DFT results

When cubic ScTa2 in No. 227 is calculated with DFT-HSE06, the volume per atom is 21 Å³ per atom. When CaSn2 in Cmcm is calculated with HISS, the volume per atom is 28 Å³ per atom. When trigonal CuNi2InSb in No. 156 is calculated with MS-PBEl, the volume per atom is 16 Å³ per atom. We ran DFT-r2SCAN on rhombohedral Zr5Si in No. 155 (lattice parameters set to Ti5Si values) and found that its DOS within ~0.2 eV of EF is 0.775 states/eV per atom. When orthorhombic YLuInF7 in No. 38 is calculated with DFT-r2SCAN, the wavenumber of the lowest-lying optical phonon at the Brillouin zone centre (negative if imaginary) is -68.83 cm-1, the ε∞ (isotropic average) is 2.554 and the long-wavelength refractive index n∞ averaged over polarisation directions is 1.598. When tetragonal molybdenum dioxide (strained +3.6% in shear between [110] and [001]) is calculated with DFT-HSE06, the calculated bandgap is 0.0 eV. We ran optPBE-vdW on orthorhombic LaYPtPd in No. 38 and found that its DOS within ~0.2 eV of EF is 0.711 states/eV per atom and its Fermi-surface average of vF is 4.593 10⁵ m/s. When orthorhombic lithium metatitanate (Li2TiO3) in No. 65 is calculated with DFT-PBEsol, the wavenumber of the lowest-lying optical phonon at the Brillouin zone centre (negative if imaginary) is -125.9 cm-1, the ε∞ (isotropic average) is 5.012 and the long-wavelength refractive index n∞ averaged over polarisation directions is 2.239. We ran SCAN on MoRhCu4 in F-43m and found that its E_f is 0.1 eV per atom. We ran DFT-PBEsol on Ta2GeSi3 in P4/nmm and found that its E_f is -0.4 eV per atom. When rhombohedral ordered Ge0.3Si0.7 in No. 160 ((0001) plane strained biaxially by +1.5%, remaining dimensions unchanged) is calculated with DFT-HSE06 (remark: without LO-TO splitting), the highest-frequency Γ mode without LO–TO splitting is 500 cm-1. In the lab, Ge0.3Si0.7 (alloy, Fd-3m) shows a highest zone-centre phonon of 499 cm⁻¹ (film, Raman). We ran DFT-HSE06 on Cs6H4IBr in C2/m and found that its volume per atom is 40 Å³ per atom. We ran DFT (LDA) on ScPt2Sn in P4/mmm and found that its E_f is -0.9 eV per atom. When hexagonal LiTaO2 in No. 194 is calculated with DFT-PBEsol, the wavenumber of the lowest-lying optical phonon at the Brillouin zone centre (negative if imaginary) is 53.16 cm-1, the ε∞ (isotropic average) is 7.707, the long-wavelength refractive index n∞ averaged over polarisation directions is 2.776 and the refractive index difference ne − no is -1.158. When CuNb2S5O in P1 (+4.5% uniaxial strain along [010]) is calculated with DFT-PBEsol (remark: without LO-TO splitting), the highest-frequency Γ mode without LO–TO splitting is 662 cm-1. When orthorhombic SrAlGaSe4 in No. 40 is calculated with DFT-PBEsol, the calculated bandgap is 2.3 eV. When orthorhombic ordered CuIn0.5Ga0.5SeS in No. 42 ([010] axis strained by -2.25%, remaining dimensions unchanged) is calculated with B1WC, the calculated Eg (direct) is 1.101 eV. Measurements on CuIn0.5Ga0.5SeS (alloy, I-42d) find a band gap of 1.56 eV (nanostructure, 295 K, optical absorption). When orthorhombic ordered CaS0.25Se0.75 in No. 65 is calculated with DFT-r2SCAN, the ρ is 3.514 g/cm^3, the ⟨dNN⟩ is 2.920 Å, the cell parameter a is 8.311 Å, the lattice parameter b is 11.75 Å, the cell length c is 4.154 Å and the average distance from the Ca site to its 6 nearest neighbors is 2.938 Å. We ran SevenNet-0 (machine-learned potential) on orthorhombic Zr2PtSi2 in No. 71 and found that its Hill-averaged shear modulus GH is 57.55 GPa, its isotropic Young's modulus in the Voigt–Reuss–Hill (VRH) scheme is 155.2 GPa, its Hill-averaged Poisson ratio is 0.348, its polycrystalline longitudinal elastic wave velocity vl is 5.426 km s⁻¹, its transverse acoustic velocity vT in polycrystalline form is 2.619 km s⁻¹ and its Debye temperature ΘD from the average sound velocity is 339.7 K. We ran HSE12 on tetragonal ordered Cd0.6Hg0.4Se in No. 119 (uniaxial strain ε = +1% along [100]) and found that its calculated Eg (direct) is 0.979 eV, its strain energy Es is 0.427 meV atom⁻¹ and its uniaxial normal stress (compression negative) is 0.474 GPa. When rhombohedral LaAgAu3In in No. 160 is calculated with DFT-PBEsol, the E_f is -0.5 eV per atom. We ran DFT-HSE06 on trigonal ordered PbHg0.5Zn1.5Te3 in No. 156 and found that its calculated Eg (direct) is 1.120 eV. When tetragonal ordered Ba0.5Ca0.5MoO4 in No. 82 is calculated with WC, the volume per atom is 15 Å³ per atom. When tetragonal Hf2ZrC3 in No. 139 is calculated with DFT-PBEsol, the product of resistivity and electron mean free path along the c direction is 31.22 10⁻¹⁶ Ω m². We ran optPBE-vdW on MgYZn4 in P6/mmm and found that its DOS within ~0.2 eV of EF is 0.457 states/eV per atom. We ran DFT-PBEsol on tetragonal BaEu4Na in No. 123 (remark: without LO-TO splitting) and found that its highest-frequency Γ mode without LO–TO splitting is 134 cm-1. When orthorhombic Ga2AlP2N in No. 44 is calculated with DD-RSH-CAM, the calculated Eg (direct) is 1.262 eV. We ran rSCAN on cubic PdAl2 in No. 225 (strained +4.5% in shear between [110] and [001]) and found that its DOS within ~0.2 eV of EF is 0.368 states/eV per atom, its Fermi-surface average of vF is 10.89 10⁵ m/s, its strain energy Es is 4.022 meV atom⁻¹ and its shear stress component is 1.799 GPa. We ran DFT-r2SCAN on trigonal Hf4Ga2CN in No. 164 (lattice parameters set to Ti4Ga2CN values) and found that its room-temperature resistivity is 18 micro-ohm cm. When rhombohedral PbMoF6 in No. 148 is calculated with DFT-HSE06, the magnetization M is 0.2 μB/atom. When tetragonal Ti2FeIr2PdAl2 in No. 115 is calculated with MACE-MPA-0 (machine-learned potential) (remark: without LO-TO splitting), the highest-frequency Γ mode without LO–TO splitting is 303 cm-1. When tetragonal Ta2Hf2Ru in No. 139 is calculated with DFT-HSE06, the calculated bandgap is 0.0 eV.